formula, space group, system, theory, remark, result, measured
Pd₂La, #129, -, r²SCAN, -, density 8.96 g/cm³; cohesive energy 4.82 eV/atom; states at Fermi level 0.585 per eV per atom, -
Si₉O₄N₆, #4, -, r2SCANh, -, formation energy -1.6 eV per atom, -
In₂Ba₂O₅, #55, -, HSE, -, calculated least direct gap 2.63 eV, "In2Ba2O5 (Ima2): optical gap 2.94 eV (at an unstated temperature, by diffuse reflectance spectroscopy, on a polycrystal)"
W₇Ti₂NaSi₁₈N₃₆ (0001) surface, #187, -, r²SCAN, -, work function 3.6 eV, -
Ga2VO4(AsO4), P3221, -, r2SCAN+rVV10, -, net magnetic moment 0.0 μB per atom, -
Cd₈HgAu₂La (210) surface, #141, slab: large, r²SCAN, -, adsorption energy of H by r2SCAN -0.22 eV; adsorption energy of CO by r2SCAN -0.75 eV; adsorption energy of H less that of CO by r2SCAN 0.54 eV, -
Si24O48(O2), R3m, -, r²SCAN, the magnetic order is undecided, net magnetic moment 0.0 μB per atom, -
V₄O₉, #60, -, r2SCAN+U, -, density 3.31 g/cm³; energy above competing phases 7 meV/atom, "V4O9 (orthorhombic, Pnma): density 3.77 g/cm³ (X-ray density)"
Cs2NaVTe4, Fddd, -, HSE, -, calculated band gap 1.6 eV, -
Ga₂Co₅Ge₂, #166, -, r²SCAN, -, largest atomic moment 2.14 μB; magnetisation 0.00 T; size of the spin polarisation at Fermi level 0.00 %; lead of parallel spins over the best other order -5.8 meV per magnetic atom, -
TiGeF₆ (110) surface, #1, -, r²SCAN, -, surface energy 0.2 J/m², -
Cr3Si-type Nb₃Sb, -, O in an interstitial position (Oᵢ), r²SCAN, -, binding energy of one added O atom 2.29 eV; volume that one added O atom takes up 11.3 Å³; change of the cell's net moment with one O atom added 0.00 μB, -
AgCuAl2S4, I-4, -, r²SCAN, -, formation energy -0.9 eV per atom, -
ThPb₂O₄, #129, -, r2SCAN+U, -, net magnetic moment 0.0 μB per atom, -
2H-WSeS, -, H in an interstitial position (Hᵢ), the study of a defect in HSE06 (with r2SCAN+rVV10's lattice and size correction), -, "defect's donor level by HSE06, below the conduction-band bottom 0.37 eV; defect's acceptor level by HSE06, above the valence-band top 1.36 eV; defect's deepest level by HSE06, from the nearer band edge 0.37 eV; formation energy of interstitial H⁺ at the valence-band top, from H2 gas, by HSE06 1.34 eV", -
TaFeNi₂O₆, #146, "ion: Cu, by: interstitial, directions: 1", a learned potential (on structures that it relaxed and DFT didn't), -, "migration barrier for interstitial Cu along the easiest path, by a learned potential 0.91 eV", -
Ga₃Li₃N₄ (112̄3) surface, #160, -, r²SCAN, -, surface energy 1.5 J/m², -
InAg₃K₂ (001) surface, #51, -, r²SCAN, -, work function 3.2 eV, -
Bi₂Sr₂O₇, #74, -, r²SCAN, -, density 7.03 g/cm³; energy above competing phases -58 meV/atom; cohesive energy 4.42 eV/atom, -
K3NaO, Pm-3m, -, HSE, -, calculated band gap 0.1 eV, -
Sc2HfSe5, C2/m, -, r2SCAN+rVV10, -, mean surface energy of the equilibrium shape 0.51 J/m²; share of the equilibrium shape on its main form of face 43 %; flatness of the equilibrium shape 1.97; elongation of the equilibrium shape 1.07; sphericity of the equilibrium shape 0.82; formation energy of a 5 nm particle -1.665 eV per atom, -
Sn₂Nb₂C, #194, -, r²SCAN, -, net magnetic moment 0.0 μB per atom, -
TiK₂S₃, #63, -, r2SCAN+rVV10, -, density 2.37 g/cm³; energy above competing phases -36 meV/atom; cohesive energy 4.27 eV/atom, -
MoTiC₂, #194, -, r²SCAN, -, bulk modulus 317 GPa, -